First-principles data

## SnSi3 (space group P3m1), at 2 GPa
GFN1-xTB (tight binding) results
V/N: 23.5 Å^3/atom

## Sr2NI (space group R-3m, rhombohedral)
SevenNet-0 (machine-learned potential) results
V/N: 27.6 Å^3/atom
lab value: volume 26.83 Å³/atom (diffraction)

## YAlO3 (space group R3m, rhombohedral)
DFT (PBE) results
V/N: 10.5 Å^3/atom
lab value: YAlO3 (P63/mmc): volume 12.34 Å³/atom (diffraction)

## Gd3CoNi (space group C2/m, monoclinic)
PBE+U results
V/N: 23.2 Å^3/atom
lab value: volume 23.03 Å³/atom (296 K, diffraction)

## Ti4Hf4CN7 (space group Amm2, orthorhombic), at 5 GPa
DFT (PBEsol) results
V/N: 10.4 Å^3/atom

## Er2CrZn8 (space group P4/mmm)
DFT (PBE) results
V/N: 18.8 Å^3/atom

## LaYN2 (space group P4/mmm, tetragonal)
DFT (LDA) results
V/N: 16.1 Å^3/atom

## Pb2RuNbO6 (space group P4/mmm, tetragonal)
SevenNet-0 (machine-learned potential) results
V/N: 13.4 Å^3/atom

## K4ZnP2 (space group C2221), +3% biaxial strain in the (001) plane
DFT (PBEsol) results
V/N: 31.7 Å^3/atom
lab value: unstrained K4ZnP2 (R-3m): volume 34.53 Å³/atom (diffraction)

## Co3NiSi8 (space group Cmmm, orthorhombic), +1% uniaxial strain along [010]
MACE-MPA-0 (machine-learned potential) results
V/N: 13.1 Å^3/atom

## PtNi3Si4 (space group Pm)
PET-MAD-S 1.6 (machine-learned potential) results
V/N: 12.8 Å^3/atom

## Mn3InN (space group Pm-3m, cubic)
SCAN results
remark: doubtful
V/N: 13.0 Å^3/atom

## ordered Al0.5Ga0.5N (space group P3m1, trigonal)
MACE-MPA-0 (machine-learned potential) results
V/N: 11.2 Å^3/atom

## HCl (space group I4mm, tetragonal), at 3 GPa
DFT (LDA) results
V/N: 13.7 Å^3/atom
lab value: HCl (Cmc21) at ambient pressure: volume 19.77 Å³/atom (diffraction)

## Sc6Y2CN (space group Fm-3m, cubic)
PET-OMat-S (machine-learned potential) results
V/N: 20.6 Å^3/atom

## ZrTi7Si8 (space group Pmmm), -1% uniaxial strain along [100]
DFT (PBEsol) results
V/N: 14.5 Å^3/atom

## zinc-blende Sn0.5Ge0.5
DFT (PBEsol) results
V/N: 28.5 Å^3/atom

## ordered SnSe0.8Te0.2 (space group I-4m2, tetragonal)
DFT (PBEsol) results
V/N: 28.2 Å^3/atom

## Ga2AsBi (space group P-4m2, tetragonal), -2.25% biaxial strain in the (110) plane
DFT (r2SCAN) results
V/N: 26.5 Å^3/atom

## VFeP2S6 (space group C2), -1% biaxial strain in the (001) plane
rVV10 results
V/N: 19.2 Å^3/atom

## PdAu3 (space group P-6m2, hexagonal)
DFT (LDA) results
V/N: 16.1 Å^3/atom

## VHI (space group P63/mmc, hexagonal)
DFT (PBE) results
V/N: 23.8 Å^3/atom

## Hg6TeS2Se3 (space group C2)
DFT (PBEsol) results
V/N: 28.6 Å^3/atom

## WN (space group P63/mmc, hexagonal)
PET-OMAD-S (machine-learned potential) results
V/N: 10.0 Å^3/atom
lab value: WN (P-6m2): volume 10.23 Å³/atom (diffraction)